1. ordered K0.5Li0.5TaO3 (space group Cmmm): DFT (PBE) (remark: without LO-TO splitting) highest-frequency Γ mode without LO–TO splitting 891 cm⁻¹
2. ordered In0.4Al0.6P0.4As0.6 (space group R3m), at 4 GPa: DFT (PBEsol) (remark: without LO-TO splitting) highest-frequency Γ mode without LO–TO splitting 448 cm⁻¹
3. ordered HgSe0.4Te0.6 (space group R3m), +1% biaxial strain in the (001) plane: DFT (PBE) (remark: without LO-TO splitting) highest-frequency Γ mode without LO–TO splitting 149 cm⁻¹
4. ordered Sn0.75Ge0.25 (space group P-4m2): PW91 (remark: without LO-TO splitting) highest-frequency Γ mode without LO–TO splitting 197 cm⁻¹
5. ordered In0.5Sc0.5N (space group P-4m2): DFT (PBEsol) (remark: without LO-TO splitting) highest-frequency Γ mode without LO–TO splitting 588 cm⁻¹
6. beta-cristobalite O2Si (space group I-42d), at 5 GPa: DFT (PBE) (remark: without LO-TO splitting) highest-frequency Γ mode without LO–TO splitting 1051 cm⁻¹; vs experiment: O2Si (rutile (stishovite), P42/mnm) at ambient pressure: highest zone-centre phonon = 967 cm⁻¹ (Raman scattering)
7. Bi2S3, 2D slab: DFT (PBE) (remark: without LO-TO splitting) highest-frequency Γ mode without LO–TO splitting 255 cm⁻¹
8. ordered GaP0.5As0.5 (space group P3m1): DFT (PBEsol) (remark: without LO-TO splitting) highest-frequency Γ mode without LO–TO splitting 365 cm⁻¹
9. zinc blende GaP (space group F-43m), -2% biaxial strain in the (001) plane: PBEsol+D3(BJ) (remark: without LO-TO splitting) highest-frequency Γ mode without LO–TO splitting 389 cm⁻¹; vs experiment: unstrained GaP (zincblende, F-43m): highest zone-centre phonon = 365 cm⁻¹ (quoted experimental phonon frequency)
10. ordered Ge2.5Si0.5N4 (space group R-3m): MACE-MPA-0+D3(BJ) (machine-learned potential) (remark: without LO-TO splitting) highest-frequency Γ mode without LO–TO splitting 836 cm⁻¹
11. hexagonal diamond Si: DFT-LDA (remark: without LO-TO splitting) highest-frequency Γ mode without LO–TO splitting 515 cm⁻¹; vs experiment: highest zone-centre phonon = 516 cm⁻¹ (4-layer polytype, powder, Raman at room temperature)
12. BrCl2Na3 (space group P-6m2), +3% biaxial strain in the (0001) plane, other dimensions held: DFT (PBEsol) (remark: without LO-TO splitting) highest-frequency Γ mode without LO–TO splitting 227 cm⁻¹
13. ordered PbSe0.5Te0.5 (space group R-3m): DFT (PBEsol) (remark: without LO-TO splitting) highest-frequency Γ mode without LO–TO splitting 123 cm⁻¹
14. sulvanite Cu3S4V: DFT (PBEsol) (remark: without LO-TO splitting) highest-frequency Γ mode without LO–TO splitting 451 cm⁻¹
15. O2Sn (space group P42/nmc): CHGNet 0.3.0 (machine-learned potential) (remark: without LO-TO splitting) highest-frequency Γ mode without LO–TO splitting 595 cm⁻¹; vs experiment: O2Sn (rutile, P42/mnm): highest zone-centre phonon = 782 cm⁻¹ (single crystal, B2g, Raman active)
16. MoNiRu2 (space group P2/m): PET-OMat-S (machine-learned potential) (remark: without LO-TO splitting) highest-frequency Γ mode without LO–TO splitting 264 cm⁻¹
17. orthorhombic B2Ru, -2.4% uniaxial strain along [100], other dimensions held: PET-MAD-S 1.6 (machine-learned potential) (remark: without LO-TO splitting) highest-frequency Γ mode without LO–TO splitting 837 cm⁻¹
18. AsIn3Sb2 (space group Imm2), +1.5% uniaxial strain along [100], other dimensions held: DFT (PBEsol) (remark: without LO-TO splitting) highest-frequency Γ mode without LO–TO splitting 201 cm⁻¹
19. MoNi6Si6 (space group P6/mmm), +2.4% biaxial strain in the (0001) plane: r2SCAN meta-GGA (remark: without LO-TO splitting) highest-frequency Γ mode without LO–TO splitting 479 cm⁻¹
20. rutile (O2Ti), +0.5% biaxial strain in the (001) plane: DFT (PBEsol) (remark: without LO-TO splitting) highest-frequency Γ mode without LO–TO splitting 786 cm⁻¹; vs experiment: unstrained O2Ti (P42/mnm): highest zone-centre phonon = 828 cm⁻¹ (300 K, polarised Raman)
21. willemite-II N4Si3: DFT (PBEsol) (remark: without LO-TO splitting) highest-frequency Γ mode without LO–TO splitting 923 cm⁻¹; vs experiment: N4Si3 (P63/m): highest zone-centre phonon = 1047 cm⁻¹ (Raman)
22. SnSiGe (space group Cm), +0.8% biaxial strain in the (100) plane: DFT (PBE) (remark: without LO-TO splitting) highest-frequency Γ mode without LO–TO splitting 373 cm⁻¹
23. PtS2Se6W3 (space group P3m1): GFN1-xTB (tight binding) (remark: without LO-TO splitting) highest-frequency Γ mode without LO–TO splitting 420 cm⁻¹
24. ordered CdS0.5Se0.5 (space group P-4m2), +2% uniaxial strain along [100]: PBEsol+D3 (remark: without LO-TO splitting) highest-frequency Γ mode without LO–TO splitting 271 cm⁻¹
25. Sr2PdO3 (space group Immm), +2% uniaxial strain along [001]: r2SCAN meta-GGA (remark: without LO-TO splitting) highest-frequency Γ mode without LO–TO splitting 638 cm⁻¹
26. FeP2 (space group Pnnm), on the lattice of FeAs2: r2SCAN meta-GGA (remark: without LO-TO splitting) highest-frequency Γ mode without LO–TO splitting 382 cm⁻¹
27. cubic double perovskite Ba2MgO6W, +1.6% biaxial strain in the (001) plane, other dimensions held: DFT (PBEsol) (remark: without LO-TO splitting) highest-frequency Γ mode without LO–TO splitting 785 cm⁻¹; vs experiment: unstrained Ba2MgO6W (Fm-3m): highest zone-centre phonon = 812 cm⁻¹ (powder, Raman)
28. Bi4O3S3 (space group P2/m): SevenNet-l3i5 (machine-learned potential) (remark: without LO-TO splitting) highest-frequency Γ mode without LO–TO splitting 346 cm⁻¹
29. Al2AsN (space group P4/mmm), -4.5% uniaxial strain along [100]: PET-MAD-S 1.6 (machine-learned potential) (remark: without LO-TO splitting) highest-frequency Γ mode without LO–TO splitting 492 cm⁻¹
30. ordered Sc0.5Ga0.5N (space group P3m1), on the lattice of InGaN2: PET-OMat-S (machine-learned potential) (remark: without LO-TO splitting) highest-frequency Γ mode without LO–TO splitting 572 cm⁻¹
31. trigonal BaSi2, -3% biaxial strain in the (0001) plane: DFT (PBE) (remark: without LO-TO splitting) highest-frequency Γ mode without LO–TO splitting 439 cm⁻¹; vs experiment: BaSi2 (orthorhombic, Pnma): highest zone-centre phonon = 486 cm⁻¹ (film, Raman microscopy)
32. CaClNSn (space group R3m): PET-MAD-S 1.6 (machine-learned potential) (remark: without LO-TO splitting) highest-frequency Γ mode without LO–TO splitting 479 cm⁻¹